Simulation summary

In2Ga3AlAs6 in P1, #1, biaxial ε∥ = +2.4%, (001) plane; PBE0@PBE; computed band gap 1.29 eV
ordered Mg0.25Zn0.75O in P4/mmm, #123; HSE06; computed band gap 3.13 eV [measured: Mg0.25Zn0.75O (alloy, P63mc): band gap = 3.83 eV (film, optical absorption)]
YLuAl2O6 in P-3m1, #164, biaxial ε∥ = -1%, (0001) plane; PBE; computed band gap 3.75 eV
HfNbCr2Al2C2 in P3m1, #156, keeping the NbMoCr2Al2C2 lattice; rSCAN; computed band gap 0.00 eV
RbCa2AsSe in I-4m2, #119; r2SCAN; computed band gap 0.67 eV
ordered Sn0.5Si0.5O2 in F-43m, #216; B3LYP; computed band gap 4.80 eV
DyLaRu6C4 in P6/mmm, +1.2% biaxial strain in the (11-20) plane; PBE; computed band gap 0.00 eV
TiSiC2 in P63mc, #186; r2SCAN; computed band gap 1.21 eV
o-HfO2 in Pca21, #29; HSEsol; computed band gap 5.82 eV [measured: HfO2 (monoclinic, P21/c): band gap = 5.31 eV (powder, 300 K, diffuse reflectance)]
ordered Sc0.8In0.2N in R-3m, #166, biaxial ε∥ = +1%, (0001) plane; r2SCAN; computed band gap 0.90 eV
InSbTe3, 2D sheet, keeping the BiSbTe3 lattice; HSE06; computed band gap 0.89 eV
YRh2Si2 in I4/mmm, at 6 GPa; revTPSS; computed band gap 0.00 eV
In2GaTe2Se in Immm, #71, at a pressure of 1 GPa; LDA; computed band gap 0.00 eV
BAl3As4 in Amm2, Pm order; PBE; computed band gap 0.44 eV
AlNbO4 in P-4m2, #115; GW (G0W0 from PBE); computed band gap 3.48 eV
BaInNH2 in P-6m2; PBE; computed band gap 0.00 eV